Computed values

Task: estimate the HSE06@PBE result for InAl₂N₃ (Cm, No. 8).
Answer: calculated band gap Eg 2.80 eV

Q: What does PBE0@PBE give for WTeMoO9 (P3m1)?
A: The calculated band gap Eg is 3.74 eV.

Task: estimate the PBEsol result for CoPtNi2 (Cmmm).
Answer: calculated band gap Eg 0.00 eV

Task: estimate the B3LYP result for ordered Sn₀.₅Si₀.₅O₂ (F4̄3m, No. 216) (at a pressure of 5 GPa).
Answer: calculated band gap Eg 5.30 eV

Task: estimate the PBEsol result for BiSe₃ (R3m, No. 160).
Answer: calculated band gap Eg 0.00 eV

Q: What does TASK give for hexagonal yttrium monoaluminate (P6₃/mmc, No. 194) (+3% biaxial strain parallel to (112̄0))?
A: The calculated band gap Eg is 5.51 eV.

Q: What does r2SCAN give for Zr3Mo3GaSn (R3)?
A: The calculated band gap Eg is 0.00 eV.

Task: estimate the PBE+D3(BJ) result for ReSSe (R3m) (on the lattice of WSSe).
Answer: calculated band gap Eg 0.00 eV
As measured, unstrained ReSSe (alloy, P-1) has an optical gap of 1.39 eV (exciton peak in optical absorption).